Computed values

According to r2SCAN, tetragonal AgInSe2 (uniaxially strained by -3% along [110]) (remark: without LO-TO splitting) has a maximum zone-center phonon frequency (no LO-TO splitting) of 209 cm-1. In experiments on unstrained AgInSe2 (I-42d), the highest zone-centre phonon is 219 cm⁻¹ (single crystal, polarised far-infrared reflectivity at room temperature).

At the r²SCAN-L level, CsCoS2 (space group Immm) shows a net magnetic moment μ of 0.87 μB/atom.

According to PBEsol, Ca4As2HBr (space group R-3m) has an average volume per atom of 24.5 Å³/atom.

At the PBEsol level, intermetallic SrNb2Cu2 (space group I4/mmm) (in the SrNb2Ir2 lattice) shows a mean density of states in a window of roughly ±0.2 eV centred on E_F of 1.608 states/eV per atom.

At the HSE06 level, intermetallic Cd2ScZn (space group F-43m) (remark: doubtful: it includes the strain energy of another functional's geometry) shows a ΔE_f of -0.22 eV/atom.

At the PBEsol level, intermetallic NiPt2Zn (space group P4/mmm) shows a polycrystalline longitudinal sound velocity of 4.527 km s⁻¹, a speed of sound (shear waves, polycrystal) of 2.213 km s⁻¹ and an elastic-constant Debye temperature T_D of 311.9 K.

According to r2SCAN, Zn2OSe (space group I-42d) has a ΔE_f of -1.14 eV/atom.

At the HSE06 level, AuSnSb2 (space group Cmmm) shows a calculated band gap of 0.00 eV.

According to PET-OMat-S (machine-learned potential), intermetallic Zr4InAl (space group P-6m2) has a C44 of 50.12 GPa, a Poisson's ratio ν_H in the Hill approximation of 0.285, a polycrystalline longitudinal sound velocity of 5.057 km s⁻¹, a speed of sound (shear waves, polycrystal) of 2.772 km s⁻¹ and an elastic-constant Debye temperature T_D of 330.3 K.

At the rev-vdW-DF2 level, BaSr3H4P4 (space group Imm2) shows an electron effective mass m* of 0.53 m0.

At the r2SCAN level, intermetallic LuAg2 (space group I4/mmm) (remark: without LO-TO splitting) shows a maximum zone-center phonon frequency (no LO-TO splitting) of 138 cm-1.

According to r2SCAN, ZrNbSb (space group I4/mmm) (-1% biaxial strain in the (100) plane) (remark: without LO-TO splitting) has a maximum zone-center phonon frequency (no LO-TO splitting) of 245 cm-1.

At the PBEsol level, ZnCdGeSe4 (space group I-4) shows an average volume per atom of 25.7 Å³/atom.

At the r2SCAN level, Hf2V2CN3 (space group Cmmm) shows a mean density of states in a window of roughly ±0.2 eV centred on E_F of 0.471 states/eV per atom.

According to PBEsol, the magnesium zinc selenide MgZn5Se6 (space group P3m1) has a bulk modulus B of 61 GPa.

According to PBEsol, InSb-IV (space group Cmcm) (+2.4% uniaxial strain along [001]) has a maximum first-shell bond length around indium of 3.599 Å and a ⟨ε_⊥⟩ of -0.441 %.